Simulation summary

| crystal | symmetry | case | theory | remark | result | expt. |
|---|---|---|---|---|---|---|
| O₂Si | #72 | under biaxial strain of -3.6% in the (010) plane, other dimensions fixed | PBEsol | without LO-TO splitting | ω_max(Γ) 1225 1/cm | unstrained O2Si (rutile (stishovite), P42/mnm): highest zone-centre phonon = 967 cm⁻¹ (Raman scattering) |
| Zn3TeN4 | I-42m | - | HISS | - | elastic stiffness constant C13 132.2 GPa; elastic stiffness constant C33 227.9 GPa; elastic stiffness constant C44 117.8 GPa; Poisson's ratio from the Hill-averaged bulk and shear moduli 0.287; polycrystalline longitudinal sound velocity 6.514 km s⁻¹; speed of sound (shear waves, polycrystal) 3.561 km s⁻¹ | - |
| Hf3Ru2Ni | P4/mmm | on the lattice of Hf3Ru2Ir | HSE06 | - | electronic density of states near the Fermi level (within about 0.2 eV) 0.529 states/eV per atom | - |
| COV₂ | #123 | - | PBEsol+DMFT | not the ground state | largest screened d-shell local moment in the paramagnetic phase 1.779 μB; largest unscreened (instantaneous) d-shell local moment 2.298 μB | - |
| Ruddlesden-Popper Ba₂O₄Sn | #139 | uniaxially strained by +1.5% along [100] | PBEsol | - | lowest zone-centre optic mode frequency (negative when imaginary) 84.14 1/cm; average lattice thermal conductivity at room temperature 4.016 W/m·K; κ_L (⊥ c, 300 K) 4.231 W/m·K; κ_ph ∥ c at room temperature 3.587 W/m·K; isotropic average of the lattice thermal conductivity tensor at room temperature in the absence of isotopic disorder 4.030 W/m·K | - |
| F₆PbZr | #225 | - | TASK | - | computed bandgap 7.21 eV | - |
| Al₂Se₄Te | #87 | - | PET-OMAD-S (machine-learned potential) | - | formation energy from the elements -0.59 eV atom⁻¹ | - |
| AuSbSn | #216 | - | PBEsol | without LO-TO splitting | ω_max(Γ) 101 1/cm | - |
| zinc-blende GaP | F-43m | - | PET-OMat-S+D3(BJ) (machine-learned potential) | - | mean atomic volume 20.2 Å³/atom | volume = 20.24 Å³/atom (diffraction) |
| AgF₆Mn | #148 | - | CHGNet 0.3.0 (machine-learned potential) | - | mean atomic volume 13.7 Å³/atom | - |
| Lu₅O₁₂WY | #1 | - | PBEsol | doubtful | CBM effective mass 2.89 m_0 | - |
| Zr5SiN8 | R-3m | - | HSE06 | - | mean atomic volume 12.6 Å³/atom | - |
| Ga3PAs2 | I-4m2 | +2.4% biaxial strain in the (001) plane, other dimensions held | vdW-DF-cx | - | computed bandgap 0.27 eV | - |
| rutile O₂Sn | #136 | uniaxially strained by +1.6% along [110] | PBEsol | - | mean atomic volume 12.3 Å³/atom | unstrained O2Sn (P42/mnm): volume = 11.92 Å³/atom (diffraction) |
| AlAsIn₂P₂ | #156 | - | r2SCAN | - | lowest zone-centre optic mode frequency (negative when imaginary) 51.47 1/cm; average lattice thermal conductivity at room temperature 35.76 W/m·K; κ_L (⊥ c, 300 K) 38.49 W/m·K; κ_ph ∥ c at room temperature 30.31 W/m·K; isotropic average of the lattice thermal conductivity tensor at room temperature in the absence of isotopic disorder 35.88 W/m·K | - |
| AlGaHgS₂SeTe | #1 | - | PBEsol+D3(BJ) | - | harmonic average of the effective mass of holes over crystal directions 0.271 m_0; enthalpy of mixing ΔH_mix from the P1 end members HgGaAlS₃Se and HgGaAlTe₃Se 12.58 meV atom⁻¹ | - |